GGA-PBEsol gives anatase (TiO2) (+1.5% axial strain in the [100] direction) a calculated band gap of 2.05 eV. In the lab, unstrained TiO2 (anatase, I41/amd) shows a band gap of 3.26 eV.
HSE predicts that B2 VRu (space group Pm-3m, #221) (+4.5% strain along [111], no Poisson relaxation) has a calculated band gap of 0.00 eV. Experimentally, unstrained VRu (CsCl type, Pm-3m) has a band gap of 0 eV (a metal, no gap).
HSE gives Cs2HfBr5I (space group I4mm) (+1% uniaxial strain along [110]) a calculated band gap of 3.79 eV.
HSE predicts that HfO2 (space group Pmn21, #31) has a calculated band gap of 5.38 eV. Experimentally, HfO2 (monoclinic, P21/c) has a band gap of 5.7 eV.
mBEEF gives Cd5HgS6 (space group P31m, #157) (constrained to the Cd5HgSe6 lattice) a calculated band gap of 1.21 eV.
HSE gives Sc4PSb3 (space group Cmmm, #65) a calculated band gap of 0.00 eV.
rMGGAC gives zircon-type LaVO4 a calculated band gap of 3.95 eV. In experiments on LaVO4 (monoclinic monazite, P21/c), the band gap is 3.5 eV (powder).
HISS gives Sc2YGaN4 (space group C2/m, #12) a calculated band gap of 2.21 eV.
LDA (VWN) predicts that HfTa2CN2 (space group Immm, #71) has a calculated band gap of 0.00 eV.
HSE predicts that TaNb2Al9 (space group Fmmm) has a calculated band gap of 0.00 eV.
HSE gives SrRuRhSi2 (space group I-4m2, #119) a calculated band gap of 0.00 eV.
r2SCAN+rVV10 predicts that Ti2Pt2Ni2InAl (space group P-4m2, #115) has a calculated band gap of 0.00 eV.
ωB97X predicts that K2TlTaSe4 (space group I-42m) has a calculated band gap of 7.38 eV.
HSE predicts that Sr2NbO4 (space group I4/mmm, #139) (under 10 GPa) has a calculated band gap of 0.00 eV.
HSE gives Ba2GeSe4 (space group P21/m) a calculated band gap of 2.45 eV.
r²SCAN predicts that ReIn (space group P6/mmm, #191) (constrained to the MnIn lattice) has a calculated band gap of 0.00 eV.
LC-ωPBE+SOC predicts that Li2CaPbBr6 (space group R3) has a calculated band gap of 8.70 eV.
DFT-LDA predicts that Pb5SeTe4 (space group C2/m, #12) (ε_biax = +1% in the (010) plane) has a calculated band gap of 0.50 eV.
r²SCAN gives Ir6Zn3Al2Ga (space group Immm) (+3.6% shear strain between [001] and [010]) a calculated band gap of 0.00 eV.
HSE predicts that RuSi2 (space group Fm-3m, #225) has a calculated band gap of 0.00 eV.
GGA-PBEsol gives Fr2Cs6Te3Se (space group Fmm2, #42) a calculated band gap of 1.69 eV.
HSE gives Ba2Mn2Ni2Sb3As (space group C2, #5) a calculated band gap of 0.00 eV.
optPBE-vdW gives W3Ge5As (space group C2) (on the lattice of Ta3Ge5As) a calculated band gap of 0.00 eV.
HSEsol gives TiN (space group P63/mmc) (started as P63/mmc) a calculated band gap of 0.00 eV. In experiments on TiN (phase not stated), the band gap is 0 eV (metallic, no gap).